DFT results

When a (01$\bar{1}$2) slab of LiNbO3-type FeScO$_{3}$ is calculated with r2SCAN+U, the γ$_{surf}$ is 1.32 J/m^2.
When BaNb2O6 [Pbam] is calculated with Boltzmann equation in r2SCAN, the off-diagonal share of the lattice thermal conductivity at room temperature from r2SCAN Boltzmann transport is 16.69 % and the average frequency-normalised phonon linewidth at room temperature (Boltzmann transport, r2SCAN) is 3.85 %.
We ran r2SCAN+rVV10 on Sc4SiTe3 [Pm-3m] and found that its mass per unit volume is 5.12 g/cm³, its energy relative to the most stable decomposition products is 101 meV per atom, its energy of cohesion is 4.80 eV/atom and its N(E$_{F}$) is 0.42 per eV per atom.
We ran r²SCAN on SrSiTeO$_{6}$ [P312, #149] and found that its bulk elastic modulus is 122 GPa.
We ran r²SCAN on B1 barium telluride and found that its rigidity modulus is 18 GPa and its E-modulus is 45 GPa.
When ordered In$_{0.5}$Al$_{0.5}$O [R$\bar{3}$m, #166] is calculated with HSE, the cell volume per atom is 11.7 A^3/atom.
When BaMg$_{2}$Sb$_{2}$ [P$\bar{3}$m1, #164] is calculated with phonons at Γ and the response to a field (r2SCAN+rVV10), the static relative permittivity supplied to AMSET is 14.3 and the effective phonon energy for polar optical scattering is 21 meV.
When Sc$_{2}$Ti$_{2}$O$_{7}$ [Fd$\bar{3}$m, #227] is calculated with HSE, the calculated bandgap is 3.96 eV.
We ran AMSET without the carriers' screening of phonons (r2SCAN's bands fitted to HSE06's, with spin-orbit coupling) on ZnTeO$_{4}$ [P2/c, #13] and found that its μ$_{n}$ at 900 K from AMSET is 15 cm² V⁻¹ s⁻¹, its peak n-type thermoelectric power factor S²σ at 900 K from AMSET is 2.5 μW/(cm K²), its n-type Seebeck coefficient S (10¹⁹ cm⁻³, 900 K, AMSET) is -272 μV K⁻¹, its peak n-type ZT at 900 K with an assumed lattice thermal conductivity is 0.19, its μ$_{e}$ (AMSET, 900 K, second-best axis) is 15 cm² V⁻¹ s⁻¹ and its inverse electron lifetime due to polar phonons in the impurity-free crystal at 900 K is 371.7 per ps.
We ran r²SCAN on CdTi(BO3)2 [R-3] and found that its calculated Kane energy at the minimum direct band gap is 0.19 eV.
When La$_{4}$GeTe$_{3}$ [Cmmm, #65] is calculated with r²SCAN, the 633 nm reflectivity contrast between light polarizations is 3 points, the mean interband contribution to Im ε between 800 and 2500 nm is 4.8, the average 700–1350 nm optical absorption per particle volume for a small spherical nanoparticle in water is 13.6 μm² per μm³ and the average 400–700 nm optical absorption per particle volume for a small spherical nanoparticle in water is 14.2 μm² per μm³.
We ran r2SCAN+rVV10 on a (010) slab of Ca$_{5}$Ga$_{2}$As$_{6}$ [Pbam, #55] and found that its γ$_{surf}$ is 0.97 J/m^2.
We ran r²SCAN on PrNiZn$_{4}$ [P$\bar{6}$m2, #187] and found that its rigidity modulus is 46 GPa and its E-modulus is 119 GPa.
When LaNb8O14 [Pbam] is calculated with r²SCAN, the bulk elastic modulus is 202 GPa.
We ran r²SCAN on Ba$_{3}$InN [C2/m, #12] and found that its largest local moment is 0.54 μB, its saturation magnetization is 0.00 T, its modulus of the electron spin polarization P(E$_{F}$) is 0.00 % and its lowest energy among non-FM spin configurations, referenced to FM is -51 meV per magnetic atom.
When CuMg(SO$_{4}$)$_{2}$ [P2$_{1}$/c, #14] is calculated with r2SCAN+U, the phonon mean free path at 50% cumulative lattice thermal conductivity at room temperature (BTE, r2SCAN+U) is 20.4 nm and the Γ$_{4ph}$/Γ$_{total}$ of heat-carrying phonons at room temperature (r2SCAN+U, BTE) is 16.8 %.
When SrTiO3 (Pm-3m) is measured, the smallest direct gap is 3.77 eV (cubic perovskite, single crystal, 300 K, spectroscopic ellipsometry). When cubic strontium titanate [Pm$\bar{3}$m, #221] is calculated with r2SCAN+U, the calculated E$_{g}$ (direct) is 2.82 eV.
Experiment gives BaAg2GeS4 (I-42m) a band gap of 2.12 eV (tetragonal). When BaAg$_{2}$GeS$_{4}$ [I$\bar{4}$2m, #121] is calculated with HSE, the calculated E$_{g}$ (direct) is 2.17 eV and the bandgap calculated with spin–orbit coupling (SOC) is 1.66 eV.
We ran r2SCAN+rVV10 on Dy$_{4}$Bi$_{3}$Te [I4/mmm, #139] (remark: 4f moments left out) and found that its magnetic moment is 0.00 μ_B/atom.
When KSn [I4$_{1}$/acd, #142] is calculated with phonons at Γ and the response to a field (r2SCAN), the static relative permittivity supplied to AMSET is 13.2 and the effective phonon energy for polar optical scattering is 13 meV.
We ran r²SCAN on CrFeSi$_{2}$ [P2$_{1}$, #4] and found that its cell volume per atom is 11.6 A^3/atom.
We ran r²SCAN on YAgAl$_{2}$ [Cmcm, #63] and found that its rigidity modulus is 55 GPa and its E-modulus is 137 GPa.
When a (10$\bar{1}$1) slab of Nb$_{4}$GaC$_{2}$ [P6$_{3}$/mmc, #194] is calculated with r²SCAN, the workfunction is 3.93 eV.
When a (100) slab of CuAgZn$_{2}$ [Fm$\bar{3}$m, #225] is calculated with r²SCAN, the γ$_{surf}$ is 1.16 J/m^2.
We ran full matrix elements in PBEsol, on HSE06's bands on ErO4Rb5 [Pmmn] and found that its μ$_{e}$ from full e–ph matrix elements is 33 cm² V⁻¹ s⁻¹.
When wolframite-type magnesium tungstate is calculated with Boltzmann equation in r2SCAN, the off-diagonal share of the lattice thermal conductivity at room temperature from r2SCAN Boltzmann transport is 4.55 %, the max-to-min anisotropy ratio of the phonon thermal conductivity at room temperature from r²SCAN BTE calculations is 1.95, the smallest principal value of the lattice thermal conductivity tensor at room temperature calculated with the r²SCAN functional is 5.27 W m-1 K-1, the average frequency-normalised phonon linewidth at room temperature (Boltzmann transport, r2SCAN) is 1.60 % and the isotropic average of the lattice thermal conductivity tensor at room temperature (Boltzmann transport, r2SCAN meta-GGA) is 7.44 W m-1 K-1.
In the lab, CuIn5S8 (thiospinel, F-43m) shows a highest zone-centre phonon of 360 cm⁻¹ (film, 300 K, Raman). When CuIn5S8 [F-43m] is calculated with r²SCAN (remark: without LO-TO splitting), the highest phonon wavenumber at q = 0 (without LO–TO splitting) is 362 cm^-1.
We ran r2SCAN, from the Fermi surface on SbTe$_{5}$ [P2/m, #10] and found that its ⟨ħω_p⟩ is 6.52 eV.
We ran r2SCAN+rVV10 on KBiCu$_{2}$S$_{3}$ [P$\bar{1}$, #2] and found that its cell volume per atom is 21.8 A^3/atom.
When the (11-20) surface of Sc2Ni4Ga3 [R-3m] is calculated with r²SCAN, the γ$_{surf}$ is 1.43 J/m^2.
We ran r²SCAN on Sr$_{3}$Ir [Pnma, #62] and found that its rigidity modulus is 13 GPa and its E-modulus is 33 GPa.
When KCuS [Pnma, #62] is calculated with phonons at Γ and the response to a field (r2SCAN), the static relative permittivity supplied to AMSET is 5.9 and the effective phonon energy for polar optical scattering is 18 meV.